DFT results

## Sr3Pd2Zn2P4 [P-3m1]
DFT (r2SCAN) results
bulk modulus: 77 GPa

## pyrite-type SnO2 [Pa-3]
DFT (r2SCAN) results
bulk modulus: 229 GPa
observed: bulk modulus = 252 GPa (powder, multi-anvil X-ray diffraction)

## Sr4V3O10 [I4/mmm]
r2SCAN+U results
bulk modulus: 157 GPa

## ZnAl2GeN4 [I-42m]
r2SCAN+rVV10 results
bulk modulus: 203 GPa

## Ac4Ir6O19 [I23]
DFT (r2SCAN) results
bulk modulus: 145 GPa

## Sc5AsTe5 [C2/m]
r2SCAN+rVV10 results
bulk modulus: 61 GPa

## Mg2Cd3TeS4 [Cm]
r2SCAN+rVV10 results
bulk modulus: 56 GPa

## HfAsTe [Immm]
DFT (r2SCAN) results
bulk modulus: 85 GPa

## MnCo5Ga4 [R-3m]
DFT (r2SCAN) results
bulk modulus: 181 GPa

## CaZnSi3O8 [P-1]
DFT (r2SCAN) results
bulk modulus: 84 GPa

## Sc3ZrO [Cm]
DFT (r2SCAN) results
bulk modulus: 90 GPa

## Sr3SiO [Pnma]
DFT (r2SCAN) results
bulk modulus: 50 GPa

## AgAl3As2Te2 [C2]
r2SCAN+rVV10 results
bulk modulus: 62 GPa

## CuSbS [Pnma]
r2SCAN+rVV10 results
bulk modulus: 67 GPa

## Re2Tc [R-3m]
DFT (r2SCAN) results
bulk modulus: 367 GPa

## ZrWMo [Imma]
DFT (r2SCAN) results
bulk modulus: 210 GPa